SrMnGe [P4/nmm], -1% [001] uniaxial strain
functional: DFT-PBEsol
electronic DOS in a window of about ±0.2 eV centered on the Fermi energy: 0.679 states/eV per atom
spin polarization around the Fermi energy: -33.17 %
max. atomic spin moment ms: 2.292 Bohr magnetons
E(ε) − E(0): 0.212 meV/atom
uniaxial stress (tension positive): -0.290 GPa
lab value: unstrained SrMnGe (P4/nmm): ordered moment = 3.29 μB (for Mn, at a low temperature, by neutron diffraction)

LaYSn2 [P4/mmm]
functional: DFT-HSE06
electronic DOS in a window of about ±0.2 eV centered on the Fermi energy: 0.687 states/eV per atom
elastic stiffness coefficient c11: 65.48 GPa
elastic stiffness coefficient c12: 74.66 GPa
elastic stiffness coefficient c13: 33.51 GPa
elastic stiffness coefficient c33: 111.8 GPa
elastic stiffness coefficient c44: 10.08 GPa